DFT results

| Formula | Symmetry | System | Method | Remark | V/N [Å3/atom] | measured |
|---|---|---|---|---|---|---|
| Cs2TlCl3 | Immm | -1.5% biaxial strain in the (001) plane | PET-OMAD-S+D3(BJ) (machine-learned potential) | - | 35.1 | - |
| W-Ir compound WIr₃ | No. 221 | - | r²SCAN | - | 14.5 | WIr3 (P63/mmc): volume = 14.35 Å³/atom (diffraction) |
| W-Ni-Zn compound WNi₃Zn₂ | No. 123 | - | PBEsol | - | 12.0 | - |
| Ti4IrPd | P4/mmm | - | HSE06 | - | 15.5 | - |
| VTaO5 | C2/c | - | HSE06 | - | 14.8 | VTaO5 (Pnma): volume = 16.19 Å³/atom (diffraction) |
| ZrTa₃Ge₄Te₄ | No. 107 | - | LDA | - | 21.3 | - |
| Y-Ru-Co-Zn compound Y₂RuCoZn | No. 44 | - | r2SCAN+rVV10 | - | 18.7 | - |
| ordered InTe₀.₂₅Se₀.₂₅S₀.₅ | No. 8 | - | r2SCAN+D3(BJ) | - | 30.1 | - |
| Mo3Pb | Pm-3n | - | PET-OMAD-S (machine-learned potential) | - | 16.8 | - |
| CoCuSn8 | C222 | - | SevenNet-l3i5 (machine-learned potential) | - | 23.7 | - |
| Zr-In-Sn compound ZrInSn | No. 63 | - | SevenNet-0 (machine-learned potential) | - | 23.1 | - |
| Ti-Nb-Sn compound Ti₂NbSn | No. 225 | - | rMS-RPBEl | - | 17.8 | - |
| Sr2Pb2Ge2Sb3As | Cm | - | MACE-MPA-0 (machine-learned potential) | - | 31.5 | - |
| copper niobium fluoride CuNbF₆ | No. 225 | - | LAK | - | 16.9 | - |
| AgIn₃As₂S₂ | No. 115 | at 3 GPa | LDA | - | 24.4 | - |
| titanium zinc nitride Ti₃ZnN | No. 221 | - | MS1 | - | 13.8 | - |
| Mg₄GeSe₅ | No. 87 | +1.5% biaxial strain in the (001) plane | LDA | - | 20.5 | - |
| Ni-Ga-Sn compound NiGaSn | No. 216 | - | r2SCAN+rVV10 | - | 17.0 | - |
| NiGe | P4/nmm | - | HSE06 | - | 12.8 | NiGe (Pnma): volume = 13.40 Å³/atom (diffraction) |
| Mg3ZnSe4 | R-3m | - | WC | - | 20.4 | - |
| MgZn3Te4 | R3m | - | MACE-MPA-0+D3(BJ) (machine-learned potential) | - | 29.8 | - |
| MgSnSeO₆ | No. 149 | - | SevenNet-0+D3(BJ) (machine-learned potential) | - | 11.2 | - |
| indium oxide In₂O₃ | No. 159 | - | r²SCAN | - | 13.6 | In2O3 (R-3c): volume = 12.61 Å³/atom (diffraction) |
| cobalt zinc gallium germanide Co₆ZnGaGe₄ | No. 191 | - | HSE06 | doubtful | 13.8 | - |